DFT results

Task: estimate the DFT-LDA result for a (100) slab of trirutile MgSb₂O₆ (4.7 Å film) (remark: doubtful: it includes the strain energy of another functional's geometry).
Answer: surface energy 1.61 J/m2

Task: estimate the r2SCAN meta-GGA result for a neutral vacant Nb site in orthorhombic Nb₂MoN₃ (Cmcm) (36-atom cell).
Answer: density of states within about 0.4 eV of the Fermi level 0.212 states/eV per atom

Task: estimate the DFT (PBE) result for a film, in (100) orientation, of LiFeAs (about 8 Å thick, with Na for the outermost Li).
Answer: mean distance to the nearest neighbour 2.444 Å, height between the outermost atoms 6.972 Å and distance from a replaced site to the nearest atom of the rest of the film 2.928 Å

Task: estimate the TPSS result for a neutral vacant In site (next to 6 Te) in trigonal In₂GaTe₂Se (P3m1) (24-atom cell).
Answer: density of states within about 0.4 eV of the Fermi level 0.375 states/eV per atom

Q: What does r2SCAN meta-GGA give for the (100) surface of TiSiO4 (Cmmm) (9.4 Å film)?
A: The surface energy is 0.99 J/m2.

Q: What does DFT (PBE) give for monoclinic CoMoS₂Se₂ (Cm) (remark: doubtful: it includes the strain energy of another functional's geometry)?
A: The energy of formation is -0.37 eV/atom.

Task: estimate the DFT-LDA result for an isolated sheet of triclinic SbAsP₂ (P1) (3 layers) (remark: doubtful).
Answer: work function 3.97 eV

Task: estimate the HSEsol result for Te substituting for Se in trigonal CdHgSSe (P3m1) (1 in 9).
Answer: calculated widest gap near the Fermi level 0.704 eV and calculated gap between filled and empty levels 0.704 eV

Task: estimate the r2SCAN meta-GGA result for orthorhombic Ta₃Ti₅Si₈ (Pmm2) (remark: doubtful: it includes the strain energy of another functional's geometry).
Answer: energy of formation -0.41 eV/atom

Q: What does PBE+D3(BJ) give for I substituting for Se in monoclinic HfSSe (P2/m) (1 in 8)?
A: The lattice constant a is 6.084 Å, the lattice constant b is 3.657 Å, the lattice constant c is 6.317 Å, the mean distance from the doped site to its 3 nearest neighbours is 2.947 Å and the change in volume per atom is 2.056 %.

Task: estimate the r2SCAN+D3(BJ) result for an isolated sheet of monoclinic ordered MgI₁.₂₅Br₀.₇₅ (Cm) (1 layer).
Answer: energy of formation -1.57 eV/atom

Q: What does PBE+U give for CrMoO6 (Pmc21)?
A: The volume is 16.6 Å³/atom.

Q: What does WC give for a (110) slab of SC16 GaAs (9.7 Å film) (remark: doubtful: it includes the strain energy of another functional's geometry)?
A: The surface energy is 0.73 J/m2.
Measurements on GaAs (zinc-blende, F-43m) find a surface energy of 0.86 J/m² ((110) face).

Task: estimate the DFT (PBEsol) result for hexagonal NiFe (P6̄m2).
Answer: volume 10.7 Å³/atom
In the lab, NiFe (P4/mmm) shows a volume of 11.49 Å³/atom (diffraction).

Task: estimate the DFT (PBEsol) result for a substitutional O dopant in a sheet of C (1 in 32).
Answer: electron affinity 3.55 eV

Task: estimate the HSE06@PBE result for a (001) slab of distorted antiperovskite Ca₃NAs (6.6 Å film).
Answer: electron affinity 1.49 eV

Q: What does DFT (PBE) give for W substituting for Mo in hexagonal TaMoS₂Te₂ (P6̄m2) (1 in 4) (remark: doubtful: it includes the strain energy of another functional's geometry)?
A: The substitution energy is 0.03 eV.

Q: What does DFT (PBE) give for trigonal MnNiSeTe (P3m1) (remark: doubtful)?
A: The lowest optical phonon at the zone centre (negative if imaginary) is 92.64 cm⁻¹.

Task: estimate the PBE+D3(BJ) result for the (11-20) surface of Li5Al4 (P-3m1) (6.7 Å film).
Answer: density of states within about 0.2 eV of the Fermi level 0.413 states/eV per atom

Task: estimate the DFT-LDA result for hexagonal ordered Hf₀.₅Zr₀.₅N (P6̄m2) (remark: doubtful).
Answer: mean Fermi velocity 4.740 10⁵ m/s

Task: estimate the r2SCAN meta-GGA result for a (101̄0) slab of rhombohedral MgPdO₂ (R3̄m) (3.5 Å film).
Answer: work function 4.93 eV

Task: estimate the DFT (PBEsol) result for a neutral H interstitial in In6PAs5 (P3m1) (36-atom cell).
Answer: largest shift of a host atom 0.475 Å

Q: What does r2SCAN meta-GGA give for a neutral Mo-on-W antisite defect in tetragonal TaWMo (I4mm) (27-atom cell)?
A: The mean outward shift of the defect site's first shell of neighbours is -0.003 Å and the largest shift of a host atom is 0.005 Å.

Task: estimate the PBEsol+D3(BJ) result for an isolated sheet of monoclinic InS (C2/m) (1 layer).
Answer: electron affinity 3.81 eV

Q: What does DFT (PBEsol) give for C substituting for B in orthorhombic Mo₅B₂Si (Fmmm) (1 in 8)?
A: The substitution energy is 1.50 eV.

Q: What does DFT (PBEsol) give for orthorhombic LiAuAsCl (Pmmn)?
A: The density of states within about 0.4 eV of the Fermi level is 0.204 states/eV per atom.

Task: estimate the DFT (PBE) result for a (112̄0) slab of rhombohedral Sr₂OS (R3̄m) (7.9 Å film).
Answer: ionization energy 4.20 eV

Q: What does vdW-DF-cx give for a (010) slab of hexagonal TiTaSi₂ (P6̄m2) (4.4 Å film)?
A: The density of states within about 0.2 eV of the Fermi level is 0.924 states/eV per atom.

Q: What does r2SCAN meta-GGA give for Si substituting for In (site 2 of 3) in orthorhombic In₅AlAs₄P₂ (Pmm2) (1 in 10)?
A: The lattice constant a is 4.184 Å, the lattice constant b is 12.69 Å, the lattice constant c is 5.906 Å, the mean distance from the doped site to its 4 nearest neighbours is 2.390 Å and the change in volume per atom is -1.333 %.

Q: What does DFT (PBEsol) give for hcp Ag (P6₃/mmc) (remark: doubtful: the k-mesh, or the interpolation on it, may be too coarse)?
A: The density of states within about 0.4 eV of the Fermi level is 0.289 states/eV per atom.

Task: estimate the DFT (PBE) result for Ti8C5 (R-3m).
Answer: lattice constant a 6.134 Å and lattice constant c 14.88 Å
Experimentally, it has a = 6.115, c = 14.9 Å (trigonal ordered).

Task: estimate the DFT (PBE) result for tetragonal ordered Si₁.₅Ge₀.₅C (I4̄m2).
Answer: bulk modulus 147 GPa